Computed values

compound; symmetry; system; functional; remark; result; lab value
CoNaCsO3; Cmcm; -; r²SCAN+U; -; magnetic moment per atom 0.00 μ_B/atom; -
Ni4YSi2; I4/mcm; -; DFT-r2SCAN; -; K_0 174 GPa; -
Fe2AsO6; Pmn2_1; -; r²SCAN+U; -; formation energy -1.41 eV per atom; -
Nb2Tm4O11; P-1; -; DFT-PBE; 4f moments left out; magnetic moment per atom 0.00 μ_B/atom; -
Na2KBN2; I4/mmm; -; DFT-PBE; -; volume per atom 15.7 Å^3/atom; -
CaI2; Fd-3m; -; r²SCAN+rVV10; -; volume per atom 40.9 Å^3/atom; -
Li5Tm3Mg2N6; P-3m1; -; DFT-r2SCAN; -; formation energy -1.15 eV per atom; -
SnLi; P6_2; -; DFT-r2SCAN; -; volume per atom 23.8 Å^3/atom; SnLi (P2/m): volume 20.53 Å³/atom (diffraction)
NH4WCl4; C2; -; r²SCAN+rVV10; -; magnetic moment per atom 0.00 μ_B/atom; -
GdCs5S4; Cmc2_1; -; DFT-PBE; -; "mass per unit volume 3.45 g/cm3; energy above the convex hull of competing phases 9 meV/atom; cohesive energy of the solid 3.30 eV per atom"; -
TiHfGe; I4/mmm; -; DFT-r2SCAN; -; volume per atom 17.7 Å^3/atom; -
RbScSiO4; I-4; compare: mixture; RPBE against the same mixture; -; RPBE formation energy with respect to the mixture of competing phases -81 meV/atom; -